Computed values

At the r2SCAN+rVV10 level, Cu12Sb3AsS16 (space group Amm2) shows a formation energy of -0.30 eV per atom.

According to r²SCAN, Mg₉Zn₃GeSe₁₃ (space group R3, No. 146) has a shear modulus of 14 GPa and a Young's modulus of 38 GPa.

At the r²SCAN level, ZrZn₂Al(111) surface (space group P4/mmm, No. 123) shows a work function of 3.92 eV.

At the r2SCAN+U level, the (103) surface of Al2VO4 (space group P4122) (remark: may be polar) shows a surface energy of 1.98 J/m².

At the r²SCAN level, K₃AgMg₄(AsO₄)₄·4H₂O (space group P1, No. 1) shows a hole self-trapping energy of 1.32 eV and a depth of the self-trapped hole's level of 2.69 eV.

According to r²SCAN, Nb₃MoTe₆OF₂₃ (space group P1, No. 1) has an electronic permittivity by r2SCAN of 3.30.

According to r²SCAN, Sr₂PtGe₃ (space group Pmm2, No. 25) has a mean energy of a set of vacancies of 1.25 eV.

At the RPBE level, ε-Cu₃Sn(010) surface (space group Cmcm, No. 63) shows an adsorption energy of CO by RPBE of -0.39 eV.

According to r2SCAN+rVV10, HoPSe₄ (space group P1̄, No. 2) has a density of 5.31 g/cm³ and an energy above competing phases of -28 meV/atom.

According to G0W0 from r2SCAN, ordered GaGe₀.₅Si₀.₅Se (space group R3̄m, No. 166) (start: r²SCAN) has a least direct gap by G0W0 from r2SCAN of 1.41 eV and an excess of the least direct gap over the band gap by G0W0 from r2SCAN of 0.00 eV.

According to r²SCAN, Sb₃O₃(BO₃) (space group P1̄, No. 2) has a mean surface energy of the equilibrium shape of 0.13 J/m², a share of the equilibrium shape on its main form of face of 39 % and a flatness of the equilibrium shape of 1.8.

At the band alignment in G0W0 (on r2SCAN's bands) level, Mg₁₁CdZn₁₂O₂₄(101̄2) surface (space group P3̄m1, No. 164) shows an ionisation energy by G0W0 of 6.32 eV and an electron affinity by G0W0 at the most stable face of 1.92 eV.

According to r²SCAN, TiO₂ (space group C2/m, No. 12) has a volume of 11.7 Å³ per atom. As measured, TiO2 (P42/mnm) has a volume of 10.41 Å³/atom (diffraction).

At the r²SCAN level, CsInO₂(101̄1) surface (space group R3̄m, No. 166) (alternative termination) (remark: may be polar) shows a surface energy of 0.76 J/m².

At the r²SCAN level, ZrNi₄Sn(331) surface (space group F4̄3m, No. 216) shows a surface energy of 1.83 J/m².

According to r²SCAN, PrSi₂(110) surface (space group I4₁/amd, No. 141) has a surface energy of 0.75 J/m².

According to GGA-PBEsol, VO(OH) (space group I4/m, No. 87) (remark: the magnetic order is undecided) has a net magnetic moment of 0.50 μB per atom.

At the r²SCAN level, Li2Mg6NiCu6Sn7 (space group R3) shows a formation energy of -0.22 eV per atom.

At the r²SCAN level, Sr3La3Sc3Ge2SiO18 (space group P3) shows a density of 5.93 g/cm³, an energy above competing phases of 44 meV/atom and a cohesive energy of 6.38 eV/atom.

At the r²SCAN level, CaScHf₂N₄ (space group R3̄m, No. 166) shows a net magnetic moment of 0.00 μB per atom.

According to r²SCAN, TaNi₇P₂(103) surface (space group I4/mmm, No. 139) (spin-unpolarized) has a work function of 4.50 eV.

According to r2SCAN+rVV10, Ti₂TaB₄Bi (space group Pmmn, No. 59) has a net magnetic moment of 0.00 μB per atom.

At the r²SCAN level, Ti₃N₄ (space group C2/m, No. 12) shows a density of 4.46 g/cm³, an energy above competing phases of 66 meV/atom and a cohesive energy of 6.38 eV/atom.

At the G0W0 from r2SCAN level, Li₂TlCa₄InO₈ (space group P2, No. 3) shows a calculated band gap by G0W0 of 3.77 eV.

According to r²SCAN, CsMg₂RhTa₃O₁₁(OH) (space group P1̄, No. 2) has a net magnetic moment of 0.00 μB per atom.

At the HSE level, Ca₇Sc₂O₁₀ (space group C2/m, No. 12) shows a calculated band gap of 5.45 eV.

At the r²SCAN level, TiW2N4 (space group Pnnm) shows a density of 10.61 g/cm³, a cohesive energy of 6.71 eV/atom and a states at Fermi level of 0.057 per eV per atom.

According to DD-r2SCANH with spin-orbit coupling, In₂Se₂S (space group R3̄m, No. 166) has an excess of the least direct gap over the band gap by DD-r2SCANH of 0.45 eV.

At the r²SCAN level, Cu₃AsSe₂S₂(101) surface (space group C2, No. 5) shows an adsorption energy of whole CH4 in r2SCAN of -0.08 eV.

At the r²SCAN level, NaLa₃Tl₄ (space group Im3̄m, No. 229) shows a net magnetic moment of 0.11 μB per atom.

According to r²SCAN, Re₇MnB₁₆ (space group Pmma, No. 51) (remark: the magnetic order is undecided) has a magnetisation of 0.00 T and a size of the spin polarisation at Fermi level of 1 %.

According to r2SCAN+rVV10, RbAl₇O₂N₆(001) surface (space group I4̄m2, No. 119) has a semilocal ionisation energy of 0.88 eV and a semilocal electron affinity of -3.25 eV.